Simulation summary

Boltzmann equation in r²SCAN+U predicts that Li3Ni5O10 in P1 has a coherence fraction κ_C/κ_L at 300 K (r2SCAN+U, BTE) of 7.10 % and a r2SCAN+U average phonon linewidth-to-frequency ratio at 300 K of 1.8 %.

phonons at Γ and the response to a field (r²SCAN) predicts that NaZn2GaTe4 in I-42m has an AMSET input static dielectric constant ε_0 of 10.2 and an effective PO phonon energy ħω_PO of 22 meV.

r2SCAN gives a ZnAl3(211) slab in Pm-3m a γ_surf of 0.96 J m-2.

r²SCAN+rVV10 gives KTlCl4 in I41/a a volumetric mass density of 3.62 g/cm³, a signed distance to the hull of all other phases (positive above) of -4 meV/atom and an atomization energy per atom of 2.84 eV per atom.

r2SCAN predicts that antiperovskite manganese copper nitride in Pm-3m has an energy gain of noncollinear order over the lowest collinear state of 44.8 meV per magnetic atom, an energy lowering due to spin noncollinearity with the structure frozen of 43.1 meV per magnetic atom, an energy gain of noncoplanar order over the lowest coplanar or collinear state of 13.5 meV per magnetic atom, a stabilization energy of the most stable spin configuration found, collinear or not, relative to the trial's own configuration of 44.8 meV per magnetic atom, a relative spin angle θ for the closest neighbors that are not collinear of 85 deg and a net magnetic moment per magnetic atom with unconstrained spin directions of 2.10 μB.

r2SCAN predicts that Cu3AsSe2S2 in C2 has a cutoff MFP giving half of the total lattice thermal conductivity at 300 K by the BTE with the r2SCAN meta-GGA of 93.9 nm and a four-phonon contribution to the total scattering rate of heat-carrying phonons at 300 K (r2SCAN) of 11.4 %.

r²SCAN with spin-orbit coupling predicts that Pb6S5 in C2/m has a signed inversion gap at the r2SCAN level (positive if normal, negative if inverted) of -0.33 eV.

r²SCAN+rVV10 predicts that Ho3Mg8 in R-3m has a width of the photon-energy interval showing hyperbolic behaviour of 0.00 eV, a C*_ab of 3, a lightness L* of 82, a colour coordinate a* of 0.00, a CIELAB b* of 3 and a lowest principal plasma energy of 3.41 eV.

r2SCAN gives CaFe2O4-type BaGd2O4 a compression modulus of 117 GPa.

r2SCAN predicts that a La2Pt4Cu3(021) slab in Cmce has a γ_surf of 1.18 J m-2.

r²SCANh predicts that Ag2MgSiTe4 in I-4 (remark: without LO-TO splitting) has an ω_max(Γ) of 346 1/cm.

phonons alone in PBEsol, at 300 K predicts that CaZnSi in P63/mmc has an electron λ_mfp(300 K) of 14.7 nm.

r²SCAN+rVV10 gives a TbScTe(100) slab in P4/nmm a γ_surf of 1.11 J m-2.

DD-r²SCANH with spin-orbit coupling gives pyrochlore-type lanthanum zirconium oxide an excess of the smallest direct bandgap over the fundamental bandgap at the DD-r2SCANH level of 0.00 eV.

r2SCAN predicts that Ti4VBi2 in I4/mcm has a magnetization M of 0.00 μB per atom.

HSEsol, of the electrons alone, at long wavelengths gives Mg2HgSe3 in Cc a linear birefringence of 0.032 and a refractive index (RI) of 2.333.

HSE06 predicts that SnS2 (stannic sulfide) in Fd-3m has a N_v*K* (electrons, HSE06) of 2.5, a smallest principal electron effective mass (HSE06) of 0.43 m₀, a HSE06 electron effective mass along the heaviest direction of 0.43 m₀, a smallest HSE06-calculated vertical energy difference between the electron band and the next band near the CB edge of 0.01 eV, an assured N_v*K* for electrons (HSE06) of 2.5 and an assured conduction-band density of states effective mass at the HSE06 level of 0.79 m₀.

ensemble Monte Carlo (on r²SCAN's valleys corrected by HSE06) predicts that ordered Mg0.75Hg0.25S in P-43m has an electron v_avg from x = 0 to 50 nm under an applied field of 100 kV/cm of 1.38 10⁷ cm/s and an electron drift velocity v_d at E = 100 kV/cm of 1.52 10⁷ cm/s.

r2SCAN gives a Sr3Mg7Ga4(121) slab in Immm a γ_surf of 0.79 J m-2.

r²SCAN+rVV10 gives RuAgSn4 in I4/mcm a modulus of rigidity of 45 GPa and a modulus of elasticity in tension of 117 GPa.

r²SCAN+rVV10 gives AuIn3O6 in P-1 a mean atomic volume of 12.2 Å^3/atom.

r2SCAN gives Li2CdGeO4 in Pmn21 a magnetization M of 0.00 μB per atom.

r2SCAN gives the (20-21) surface of ScNbN2 in P63/mmc a γ_surf of 2.51 J m-2.

r2SCAN predicts that Pr2CdO2 in I4/mmm has a heat of formation of -2.44 eV per atom.

r²SCAN's bands with HSE06's correction to the gap (with spin-orbit coupling) predicts that 1T-HfSe2 in P-3m1 (temperature: 300, doping: 20) has a computed bandgap including spin-orbit coupling (negative if the bands overlap) of 0.99 eV.

r2SCAN gives CsCl-type nickel monoaluminide a mean atomic volume of 11.7 Å^3/atom. Experimentally, NiAl (Pm-3m) has a volume of 11.96 Å³/atom (diffraction).

evGW0 predicts that orthorhombic germanium(II) sulfide in Pnma has a computed bandgap energy of 1.89 eV. Measurements on it find a band gap of 1.8 eV (orthorhombic).

r2SCAN gives a MnFeSi2(20-1) slab in P21 a work function Φ of 4.72 eV.

r2SCAN predicts that Pb5Zr2Ti3O15 in Cmm2 has a volumetric mass density of 7.81 g/cm³, a signed distance to the hull of all other phases (positive above) of 17 meV/atom and an atomization energy per atom of 5.89 eV per atom.

r2SCAN gives a Ni4Ga3Ge(21-31) slab in R3 (spin-paired calculation) a γ_surf of 1.41 J m-2.

r²SCAN+U with the gap of HSE06, with independent particles gives K2CrO3 in C2/c a film extinction coefficient at 248 nm of 0.11 and an index of refraction of the film at 248 nm of 2.06.

r²SCANh, of the electrons alone, at long wavelengths predicts that SrTa6O16 in Amm2 has a linear birefringence of 0.249 and a refractive index (RI) of 2.162.